Formula & Symmetry & System & Functional & Remark & Result & measured \\
\hline
Fe$_{3}$MnGe$_{8}$ & #21 & +2% uniaxial strain along [010], other dimensions held & LDA & - & net magnetic moment 0.34 μB/atom & - \\
GeSi$_{5}$ & #51 & -0.8% uniaxial strain along [010] & PBEsol & - & volume 20.5 Å³/atom & - \\
ordered Mg$_{0.75}$Zn$_{0.25}$O & #65 & -0.8% uniaxial strain along [010] & PBE & - & lowest optical phonon at the zone centre (negative if imaginary) 147.7 cm⁻¹ & - \\
Co$_{3}$Al$_{5}$ & #229 & - & MACE-MPA-0 (machine-learned potential) & - & volume 12.4 Å³/atom & - \\
cubic TiSrO$_{3}$ & #221 & +2% biaxial strain in the (110) plane & PBE & - & energy relative to the unstrained cell 9.823 meV/atom; mean in-plane stress, positive in tension 6.465 GPa & - \\
La3HgN & Pm-3m & at 1 GPa & PBE & - & volume 26.4 Å³/atom & - \\
ZnSn$_{2}$CaO$_{4}$ & #107 & +2% biaxial strain in the (001) plane & HSE06@PBE & - & calculated smallest direct gap 2.302 eV & - \\
SnFe$_{5}$La$_{3}$O$_{14}$ & #150 & - & PBE+U & - & net magnetic moment 0.22 μB/atom & - \\
ordered Ga$_{0.5}$Al$_{0.5}$P$_{0.25}$Sb$_{0.75}$ & #115 & - & PBEsol & without LO-TO splitting & highest zone-center phonon frequency 351 cm-1 & - \\
ScAuCl$_{4}$ & #12 & - & SevenNet-0 (machine-learned potential) & doubtful: it includes the strain energy of another functional's geometry & formation energy -1.45 eV/atom & - \\
clinoenstatite (MgSiO$_{3}$) & - & - & HSE06 & - & calculated smallest direct gap 6.620 eV & MgSiO3 (enstatite, Pbca): band gap 8.8 eV (300 K, normal-incidence specular reflectance) \\
Ta3NbC4 & R-3m & +1.5% biaxial strain in the (0001) plane & LDA & - & density of states within about 0.2 eV of the Fermi level 0.346 states/eV per atom; mean in-plane stress, positive in tension 9.088 GPa & - \\
Cs2Al2SO3 & R-3m & +0.75% biaxial strain in the (0001) plane & PBE & - & strain normal to the (0001) plane -0.395 % & - \\
Pd$_{2}$BaP$_{2}$ & #123 & on the lattice of BaPd2As2 & MS2 & - & density of states within about 0.2 eV of the Fermi level 0.208 states/eV per atom & - \\
MoY$_{2}$N$_{2}$O$_{2}$ & #187 & at 2.5 GPa & PW91 & - & net magnetic moment 0.14 μB/atom & - \\
Y3In2Al2GaN8 & Cm & +2.4% uniaxial strain along [100] & PBEsol & - & mean electron effective mass 0.70 m_e & - \\
ordered Mg$_{0.25}$Cd$_{0.375}$Hg$_{0.375}$Se & #16 & - & PBE & - & volume 29.4 Å³/atom & - \\
ordered In$_{0.5}$Al$_{0.5}$ & #166 & - & PET-OMat-S (machine-learned potential) & doubtful: it relaxed to a cell whose proportions differ from the given one's by over 8% & volume 22.1 Å³/atom & - \\
WZrN$_{2}$ & #187 & - & PBEsol & - & formation energy -1.10 eV/atom & - \\
Cu$_{2}$O & #224 & at 6 GPa & r2SCAN & - & calculated smallest direct gap 0.871 eV & Cu2O (cuprite, Pn-3m) at ambient pressure: band gap 2.17 eV \\
TaBiSr$_{2}$O$_{6}$ & #148 & +3% biaxial strain in the (0001) plane & HSE06 & - & calculated band gap 3.25 eV & - \\
half-Heusler NiHfSi & - & -3% biaxial strain in the (001) plane & r2SCAN & - & mean electron effective mass 0.71 m_e & - \\
WSnTe$_{4}$ & #187 & -3% biaxial strain in the (0001) plane & rev-vdW-DF2 & - & lattice constant a 3.515 Å; lattice constant c 15.24 Å; density 8.280 g/cm³; mean distance to the nearest neighbour 2.950 Å; shortest distance from W to its first shell of neighbours 2.738 Å; longest distance from W to its first shell of neighbours 2.738 Å & - \\
β-CuCNS & #186 & - & PBE & - & calculated smallest direct gap 2.261 eV & CuCNS (rhombohedral beta-CuCNS, R3m): smallest direct gap 3.84 eV (film, UV-vis absorption) \\